Calculated properties

Task: estimate the GGA-PBE result for CoNiSi2 in Pmc21.
Answer: energy of formation -0.51 eV/atom

Q: What does GGA-PBEsol give for a (111) slab of Al<sub>2</sub>Ti in No. 225 (7.1 Å film) (remark: doubtful: the cells may differ in a second way, such as a distortion that only some of them made, so their differences needn't come from the stated change)?
A: The mean distance to the nearest neighbour is 2.631 Å, the distance between the film's outermost nuclei is 4.438 Å and the shortest distance between two atoms is 2.615 Å.

Q: What does WC give for the (010) surface of CoPd2Ni3 in Amm2 (7.5 Å film)?
A: The density of states within about 0.2 eV of the Fermi level is 1.503 states/eV per atom, the spin polarisation near the Fermi level is -84.28 % and the largest spin moment on one atom is 2.078 μB.

Task: estimate the r²SCAN+rVV10 result for a (001) slab of AlSc<sub>2</sub>N<sub>3</sub> in No. 139 (6.5 Å film).
Answer: electron affinity 1.95 eV

Task: estimate the DFT-LDA result for a (100) slab of D022-TiGa<sub>3</sub> (3.8 Å film) (remark: doubtful: it includes the strain energy of another functional's geometry).
Answer: surface energy 1.72 J/m2

Q: What does HSE06@PBE give for a (010) slab of PbSO<sub>3</sub> in No. 11 (5.3 Å film)?
A: The ionization energy is 6.93 eV.

Task: estimate the PET-OMat-S (machine-learned potential) result for SnSi<sub>2</sub>CGe<sub>2</sub> in No. 44.
Answer: energy of formation 0.19 eV/atom

Task: estimate the PBE+D3(BJ) result for an isolated sheet of InOBr in No. 59 (1 layer).
Answer: theoretical smallest direct gap 2.493 eV

Q: What does HSE give for a Bi substitutional on Te (Bi<sub>Te</sub>) (site 1 of 2) in ordered In<sub>0.75</sub>Ga<sub>0.25</sub>Te<sub>0.5</sub>Se<sub>0.5</sub> in No. 156 (1 in 8)?
A: The theoretical gap between filled and empty levels is 0.000 eV.

Task: estimate the DFT-LDA result for PbSe in No. 63.
Answer: volume 26.6 Å³/atom
In the lab, PbSe (Fm-3m) shows a volume of 28.45 Å³/atom (120 K, diffraction).

Task: estimate the PET-OMat-S+D3(BJ) (machine-learned potential) result for K2Ag4Cl4IBr in Pm.
Answer: volume 28.6 Å³/atom

Task: estimate the GGA-PBE result for P substituting for S (6-fold site) in a sheet of GeBi2S2Te2 (1 in 8) (remark: doubtful: the moment doesn't fit the electron count, so bands are partly filled on this k-mesh).
Answer: net spin moment of the cell 0.627 μB and largest spin moment on one atom 0.046 μB

Task: estimate the r²SCAN result for CdCuAl<sub>4</sub>O<sub>8</sub> in No. 216.
Answer: net moment 0.07 μB/atom

Task: estimate the GGA-PBE result for a neutral vacant Sn site (Va<sub>Sn</sub>) in PbSnSTe in No. 160 (28-atom cell).
Answer: theoretical widest gap near the Fermi level 0.506 eV and theoretical gap between filled and empty levels 0.000 eV

Q: What does GGA-PBEsol give for a (100) slab of Cd<sub>2</sub>ZnS<sub>3</sub> in No. 5 (12.0 Å film)?
A: The surface energy is 0.45 J/m2.

Task: estimate the r²SCAN result for a (001) slab of stishovite (SiO<sub>2</sub>) (8.0 Å film).
Answer: surface energy 2.81 J/m2
Experiment gives SiO2 (phase not stated) a mean surface energy of 0.287 J/m² (surface free energy in vacuo).

Task: estimate the GGA-PBE result for ZnCd<sub>2</sub>Sb<sub>2</sub>P<sub>4</sub> in No. 111.
Answer: volume 26.0 Å³/atom

Q: What does optB88-vdW give for the (100) surface of AgCu2Al3 in C2 (9.1 Å film) (remark: doubtful: it includes the strain energy of another functional's geometry)?
A: The surface energy is 0.66 J/m2.

Q: What does GGA-PBEsol give for ordered BaZr<sub>0.5</sub>Ti<sub>0.5</sub>O<sub>3</sub> in No. 225?
A: The shear modulus (Hill average) is 107.0 GPa, the Young's modulus (Hill average) is 265.0 GPa, the energy of mixing from BaZrO3 and BaTiO3 in the Pm-3m structure is -3.359 meV/atom, the Poisson's ratio (Hill average) is 0.239, the longitudinal speed of sound in a polycrystal is 7.120 km/s and the transverse speed of sound in a polycrystal is 4.172 km/s.

Q: What does AM05 give for a Sn substitutional on Al (Sn<sub>Al</sub>) (next to 2 Co and 6 Ru) in RuCoAl<sub>2</sub> in No. 166 (25% Sn)?
A: The density of states within about 0.4 eV of the Fermi level is 0.337 states/eV per atom.

Task: estimate the HSE result for an isolated sheet of Hf<sub>3</sub>S<sub>5</sub>Te.
Answer: theoretical band gap 0.80 eV

Task: estimate the SCAN result for a neutral O vacancy (next to 3 Pd) in Mg2Pd3O8 in P63mc (26-atom cell).
Answer: theoretical widest gap near the Fermi level 0.271 eV and theoretical gap between filled and empty levels 0.179 eV

Q: What does GGA-PBEsol give for a (11-20) slab of HfNiSi<sub>4</sub> in No. 166 (3.7 Å film)?
A: The density of states within about 0.2 eV of the Fermi level is 0.509 states/eV per atom.

Q: What does GGA-PBE give for a neutral Ga-on-Sb antisite defect (Ga<sub>Sb</sub>) (site 6 of 6) in ordered Ga<sub>0.5</sub>Al<sub>0.5</sub>Sb in No. 156 (36-atom cell, from the pure elements) (remark: doubtful: it includes the strain energy of another functional's geometry)?
A: The defect formation energy is 0.94 eV.